La2In3AgS8 in Imm2 was studied in MVS, where its direction-averaged hole mass mh (harmonic mean) equals 1.263 m₀.
LuPO4 in P4/nbm was studied in r2SCAN+D3(BJ), where its V/N equals 10.3 Å³/atom. Experiment gives LuPO4 (I41/amd) a volume of 11.40 Å³/atom (diffraction).
PCl3 in P6_3 (external pressure of 1.5 GPa) was studied in GLLB-SC, where its calculated bandgap equals 5.80 eV.
Within PBEsol+DMFT, Ta2NbCN2 in Ama2 is found to have a maximum long-time d-shell magnetic moment in the paramagnetic phase of 0.081 μ_B, a maximum instantaneous local moment of a d shell of 1.602 μ_B and a m*/m_band of 1.021.